formula; symmetry; system; experimental value; functional; remark; result
LaLuAl2O6; P4/mmm; -; -; MACE-MPA-0+D3(BJ) (machine-learned potential); -; lowest optical phonon at the zone centre (negative if imaginary) -97.90 cm⁻¹
AlGa3AsP3; R3m; -; -; GW (G₀W₀@PBEsol); -; calculated band gap 1.71 eV
W2MoSi6; C222; biaxial ε∥ = -1%, (001) plane; -; PBE; -; volume 13.4 Å³ per atom
WS3; P-42_1m; -; -; PBEsol; -; formation energy -0.03 eV per atom
Ca2ZrNbO6; I4/m; -; -; PBE; -; formation energy -2.98 eV per atom
YFe3Ni4O12; Im-3; -; -; PBE+U; -; lattice constant a 7.403 Å
rutile NiF2; P4_2/mnm; -; volume = 11.12 Å³/atom (diffraction); PBEsol; -; volume 10.9 Å³ per atom
Au3Cu3Sn2; Amm2; -; -; PBEsol; -; formation energy -0.03 eV per atom
Pb2TiSnO6; Pmm2; -; -; PBEsol; -; volume 13.0 Å³ per atom
ordered In0.5Al0.5N; P3m1; -; In0.5Al0.5N (alloy, wurtzite, P63mc): optical gap = 2.56 eV (film, sputtered on sapphire, degenerate n-type 10^20-10^21 cm-3, Burstein-Moss shifted); HSE06@PBE; -; calculated smallest direct gap 1.783 eV
TaWMo2N4; P3m1; -; -; PET-OMat-S (machine-learned potential); -; formation energy -0.55 eV per atom
ordered PbS0.5Se0.5; -; 2D form, uniaxial ΔL/L0 = +2% along the in-plane direction orthogonal to a shortest lattice vector; -; PBEsol; -; calculated band gap 1.07 eV
Sn4Pb9Si3; P3m1; -; -; PET-MAD-S 1.6 (machine-learned potential); -; elastic constant C44 13.68 GPa
α-cristobalite SiO2; P41212; -; density = 2.3 g/cm³ (cristobalite, listed as specific gravity), a = 4.97, c = 6.93 Å (α-cristobalite, 298 K); PBEsol; -; "density 2.224 g/cm³; mean distance to the nearest neighbour 1.620 Å; lattice constant a 5.049 Å; lattice constant c 7.040 Å; shortest distance from Si to another atom 1.620 Å"
AlB2N3; Fmm2; under 1 GPa; -; PBE; doubtful; hole mass (harmonic mean over directions) 1.022 m_e
Li2SbNbO6; R-3; under uniaxial strain of -2% in the [11-20] direction; -; PBE; doubtful: it includes the strain energy of another functional's geometry; energy relative to the unstrained cell 7.497 meV/atom
TaWS2Se2; P3m1; biaxial ε∥ = -4.5%, (0001) plane; -; rSCAN; -; calculated band gap 0.00 eV
PbAl2SnO6; P4/mmm; -; -; PBEsol+U; -; density of states within about 0.2 eV of the Fermi level 0.238 states/eV per atom
K2Sn2CS; P3m1; -; -; PBEsol; -; density of states within about 0.2 eV of the Fermi level 0.726 states/eV per atom
TiSnS4; -; sheet, +1.2% biaxial strain in its plane; -; PBE; -; "energy relative to the unstrained cell 2.638 meV/atom; mean in-plane stress, positive in tension 0.980 N/m"
CdBi4Te7; P-3m1; -; -; rev-vdW-DF2; -; volume 33.6 Å³ per atom
ordered W0.5Mo0.5Se2; P-3m1; -; -; MACE-MPA-0+D3(BJ) (machine-learned potential); -; volume 20.5 Å³ per atom
YSc3InN5; Cm; uniaxial [010] strain of +3.6%, laterally clamped; -; LDA; -; "hole mass (harmonic mean over directions) 0.540 m_e; energy relative to the unstrained cell 17.80 meV/atom; uniaxial stress, positive in tension 13.22 GPa"
GeSb2Se2Te2; R-3m; -; -; WC; -; density of states within about 0.2 eV of the Fermi level 0.429 states/eV per atom